Calculated properties

At the r2SCAN+D3(BJ)-ATM level, K<sub>2</sub>VBr<sub>3</sub>F in Immm (at the lattice parameters of K<sub>2</sub>VCl<sub>3</sub>F) shows a max. atomic spin moment m<sub>s</sub> of 2.338 Bohr magnetons.
According to DFT (r2SCAN), NaCoO2 in P4/nmm (remark: not the ground state) has a max. atomic spin moment m<sub>s</sub> of 2.830 Bohr magnetons.
According to AM05+U, ordered FrMnBr<sub>0.5</sub>Cl<sub>2.5</sub> in Amm2 (+0.8% [100] uniaxial strain) (remark: not the ground state) has a max. atomic spin moment m<sub>s</sub> of 4.611 Bohr magnetons.
According to DFT (r2SCAN), NiCr<sub>2</sub>SnO<sub>6</sub> in R3 has a max. atomic spin moment m<sub>s</sub> of 2.602 Bohr magnetons.
At the hybrid DFT (HSE06) level, MnSe in Pmc2<sub>1</sub> (at the lattice parameters of MnS) shows a max. atomic spin moment m<sub>s</sub> of 4.266 Bohr magnetons.
At the DFT-PBEsol level, MnSnF<sub>6</sub> in P-1 (remark: not the ground state) shows a max. atomic spin moment m<sub>s</sub> of 4.318 Bohr magnetons.
At the DFT (LDA) level, LiFeF<sub>6</sub> in R-3 (at the lattice parameters of LiOsF<sub>6</sub>) (remark: doubtful: it relaxed to a cell whose proportions differ from the given one's by over 8%) shows a max. atomic spin moment m<sub>s</sub> of 2.227 Bohr magnetons.
At the mBEEF level, CaNi<sub>4</sub>O<sub>8</sub> in R-3m shows a max. atomic spin moment m<sub>s</sub> of 1.632 Bohr magnetons.
According to PBEsol+SOC, GdNbO<sub>4</sub> in I4<sub>1</sub>/amd (at the lattice parameters of GdVO<sub>4</sub>) has a max. atomic spin moment m<sub>s</sub> of 6.735 Bohr magnetons and a maximum absolute local orbital moment of 0.013 Bohr magnetons.
According to LAK, NaIrF<sub>6</sub> in R-3m has a max. atomic spin moment m<sub>s</sub> of 1.389 Bohr magnetons.
According to r2SCAN+rVV10, FeTaO<sub>4</sub> in I-4m2 (ε<sub>biax</sub> = -3.6% in the (001) plane) (remark: doubtful: the result may have an error that comes from the set-up or the analysis) has a max. atomic spin moment m<sub>s</sub> of 3.895 Bohr magnetons. When unstrained FeTaO4 (P42/mnm) is measured, the ordered moment is 2.96 μB (for Fe, 77 K).
According to DFT (r2SCAN), TiNiIrSn in I-4m2 (at the lattice parameters of TiIrRhSn) has a max. atomic spin moment m<sub>s</sub> of 0.612 Bohr magnetons.
According to B1WC, Ba2LaRuO6 in R-3 (+2% uniaxial strain along [0001], other dimensions held) (remark: not the ground state) has a max. atomic spin moment m<sub>s</sub> of 2.109 Bohr magnetons. Experiment gives unstrained Ba2LaRuO6 (P-1) an ordered moment of 1.96 μB (powder, for Ru, neutron diffraction).
According to DFT-PBEsol, Mn2RhIn in F-43m (remark: not the ground state) has a max. atomic spin moment m<sub>s</sub> of 3.589 Bohr magnetons.
At the M08-SO level, CoSn<sub>2</sub>I<sub>6</sub> in C2/m shows a max. atomic spin moment m<sub>s</sub> of 2.671 Bohr magnetons.
At the DFT (r2SCAN) level, HfVPtS<sub>6</sub> in P3m1 shows a max. atomic spin moment m<sub>s</sub> of 1.319 Bohr magnetons.
According to HLE17, SrMoF<sub>6</sub> in P312 (ε<sub>biax</sub> = -0.8% in the (11-20) plane) has a max. atomic spin moment m<sub>s</sub> of 1.785 Bohr magnetons.
According to HSEsol, WCu₂Br₆ in R3̄ has a max. atomic spin moment m<sub>s</sub> of 1.547 Bohr magnetons.
According to DFT-PBEsol, CaMo<sub>2</sub>O<sub>4</sub> in I4<sub>1</sub>/amd (+1.2% [100] uniaxial strain) has a max. atomic spin moment m<sub>s</sub> of 1.121 Bohr magnetons, an E(ε) − E(0) of 1.656 meV/atom and an axial stress under uniaxial loading (tensile positive) of 3.943 GPa.
According to LAK, Mn3HgS2Te2 in P3m1 (remark: not the ground state) has a max. atomic spin moment m<sub>s</sub> of 4.503 Bohr magnetons.
According to PBEsol+U+SOC, NaMnCl<sub>3</sub> in R-3 has a max. atomic spin moment m<sub>s</sub> of 4.647 Bohr magnetons and a maximum absolute local orbital moment of 0.002 Bohr magnetons.
According to r2SCAN+rVV10, TiWS<sub>2</sub>Te<sub>2</sub> in P-6m2 has a max. atomic spin moment m<sub>s</sub> of 0.118 Bohr magnetons.
According to hybrid DFT (HSE06), Ca<sub>3</sub>Fe<sub>2</sub>O<sub>5</sub> in Immm has a max. atomic spin moment m<sub>s</sub> of 3.513 Bohr magnetons.
According to DFT (LDA), GdScO<sub>2</sub> in R-3m (P = 12 GPa) has a max. atomic spin moment m<sub>s</sub> of 6.842 Bohr magnetons.